First-principles data

BiPb (space group R3̄m); PET-OMAD-S (machine-learned potential) (remark: without LO-TO splitting); maximum zone-center phonon frequency (no LO-TO splitting): 72 cm^-1
1T-platinum diselenide; DFT (LDA) (remark: without LO-TO splitting); maximum zone-center phonon frequency (no LO-TO splitting): 219 cm^-1
Cu₂MgTe₂ (space group P4̄m2); DFT (LDA) (remark: without LO-TO splitting); maximum zone-center phonon frequency (no LO-TO splitting): 263 cm^-1
ordered In₀.₅Ga₀.₅P₀.₅As₀.₅ (space group R3m), under biaxial strain of +1.5% in the (0001) plane; DFT (LDA) (remark: without LO-TO splitting); maximum zone-center phonon frequency (no LO-TO splitting): 318 cm^-1
La4Hf3O12 (space group R-3); MACE-MPA-0 (machine-learned potential) (remark: without LO-TO splitting); maximum zone-center phonon frequency (no LO-TO splitting): 718 cm^-1
CrMoO6 (space group P4mm); PET-OMat-S (machine-learned potential) (remark: without LO-TO splitting); maximum zone-center phonon frequency (no LO-TO splitting): 1022 cm^-1
AsO₃Tl₃ (space group R3m); SevenNet-l3i5 (machine-learned potential) (remark: without LO-TO splitting); maximum zone-center phonon frequency (no LO-TO splitting): 653 cm^-1
AuInSe₂ (space group I4/mcm); PET-OMAD-S (machine-learned potential) (remark: without LO-TO splitting); maximum zone-center phonon frequency (no LO-TO splitting): 232 cm^-1
Mo₂N₃Nb (space group P6̄m2); PET-MAD-S 1.6 (machine-learned potential) (remark: without LO-TO splitting); maximum zone-center phonon frequency (no LO-TO splitting): 550 cm^-1
GaHSiSr (space group P3m1); DFT-PBE (remark: without LO-TO splitting); maximum zone-center phonon frequency (no LO-TO splitting): 1075 cm^-1
ordered Ga₀.₅Al₀.₅P (space group P4̄m2); DFT-PBEsol (remark: without LO-TO splitting); maximum zone-center phonon frequency (no LO-TO splitting): 434 cm^-1
Ni₅Sr (space group P6/mmm); PET-OMat-S (machine-learned potential) (remark: without LO-TO splitting); maximum zone-center phonon frequency (no LO-TO splitting): 277 cm^-1
RbSrI3 (space group Pnma); PET-OMAD-S+D3(BJ) (machine-learned potential) (remark: doubtful: it relaxed to a cell whose proportions differ from the given one's by over 8%; without LO-TO splitting); maximum zone-center phonon frequency (no LO-TO splitting): 151 cm^-1
ZnScAlO4 (space group R3m); DFT-PBEsol (remark: without LO-TO splitting); maximum zone-center phonon frequency (no LO-TO splitting): 777 cm^-1
LiO₂Sb (space group R3̄m); SevenNet-l3i5+D3(BJ) (machine-learned potential) (remark: without LO-TO splitting); maximum zone-center phonon frequency (no LO-TO splitting): 461 cm^-1
Al₃As₂P (space group Imm2); SevenNet-l3i5 (machine-learned potential) (remark: without LO-TO splitting); maximum zone-center phonon frequency (no LO-TO splitting): 406 cm^-1
CdCl₈Cu₆ (space group Fm3̄m); PET-MAD-S 1.6 (machine-learned potential) (remark: without LO-TO splitting); maximum zone-center phonon frequency (no LO-TO splitting): 252 cm^-1
InS₆Sr₂V (space group Pmm2); PET-OMAD-S (machine-learned potential) (remark: without LO-TO splitting); maximum zone-center phonon frequency (no LO-TO splitting): 453 cm^-1
ordered SrTi₀.₅Hf₀.₅O₃ (space group I4/m); SevenNet-l3i5 (machine-learned potential) (remark: without LO-TO splitting); maximum zone-center phonon frequency (no LO-TO splitting): 797 cm^-1
Al₂Bi₃In₂P (space group Pmm2); MACE-MPA-0+D3(BJ) (machine-learned potential) (remark: without LO-TO splitting); maximum zone-center phonon frequency (no LO-TO splitting): 375 cm^-1
CuLiSi (space group P6̄2m); DFT-PBEsol (remark: without LO-TO splitting); maximum zone-center phonon frequency (no LO-TO splitting): 449 cm^-1
dhcp aluminum; MEAM (force field) (remark: without LO-TO splitting); maximum zone-center phonon frequency (no LO-TO splitting): 307 cm^-1
ordered Cs₀.₅Na₀.₅F (space group R3̄m); SevenNet-0+D3(BJ) (machine-learned potential) (remark: without LO-TO splitting); maximum zone-center phonon frequency (no LO-TO splitting): 265 cm^-1
MoSe₉W₂ (space group Cmmm); PET-OMAD-S (machine-learned potential) (remark: without LO-TO splitting); maximum zone-center phonon frequency (no LO-TO splitting): 263 cm^-1
NaAu2 (space group Fd-3m), -1.5% biaxial strain in the (001) plane; DFT-PBEsol (remark: without LO-TO splitting); maximum zone-center phonon frequency (no LO-TO splitting): 229 cm^-1
In₂O₉Si₃ (space group P6₃/mcm); MACE-MPA-0 (machine-learned potential) (remark: without LO-TO splitting); maximum zone-center phonon frequency (no LO-TO splitting): 1048 cm^-1
HfSe₂ (hafnium diselenide) (space group P2₁/c), under biaxial strain of +1% in the (100) plane; DFT-r2SCAN (remark: without LO-TO splitting); maximum zone-center phonon frequency (no LO-TO splitting): 241 cm^-1
BCNbV (space group R3m); DFT-PBE (remark: without LO-TO splitting); maximum zone-center phonon frequency (no LO-TO splitting): 690 cm^-1
Mg2SiO4 (space group Fd-3m); DFT-PBEsol (remark: without LO-TO splitting); maximum zone-center phonon frequency (no LO-TO splitting): 810 cm^-1; vs measured: highest zone-centre phonon 834 cm⁻¹ (Raman)
Cl₄CoLi₂ (space group Cmmm); PET-OMat-S (machine-learned potential) (remark: without LO-TO splitting); maximum zone-center phonon frequency (no LO-TO splitting): 330 cm^-1
ordered RuGe₀.₅Si₀.₅ (space group P2₁); MACE-MPA-0 (machine-learned potential) (remark: without LO-TO splitting); maximum zone-center phonon frequency (no LO-TO splitting): 409 cm^-1
BaPbZr2O6 (space group Pmm2); DFT-PBEsol (remark: without LO-TO splitting); maximum zone-center phonon frequency (no LO-TO splitting): 712 cm^-1